{"formula": "stannite Cu2MnSnS4", "sg": "I-42m", "case": "+2.25% biaxial strain in the (001) plane, other dimensions held", "xc": "PBEsol", "total magnetic moment per atom [Bohr magnetons per atom]": 0.61, "measured": "unstrained Cu2MnSnS4 (I-42m): saturation moment per atom 0.5875 μB (in a saturating field, 1.4 K, vibrating-sample magnetometry)"}